First-principles data

At the DFT (LDA) level, Mn2NiAl3 (P4/mmm) shows an atomic volume of 11.9 Å3/atom. According to DFT-HSE06, 6H-Ba3SrTa2O9 (at p = 3 GPa) has an atomic volume of 16.1 Å3/atom. Measurements on Ba3SrTa2O9 (P63/m) at ambient pressure find a volume of 16.35 Å³/atom (diffraction). According to r²SCAN+D3(BJ)-ATM, C12H8N2Te4 (P-1) has an atomic volume of 13.1 Å3/atom. According to PET-OMat-S (machine-learned potential), Cu5SnSi (P4/mmm) (-1% uniaxial strain along [110]) has an atomic volume of 14.3 Å3/atom.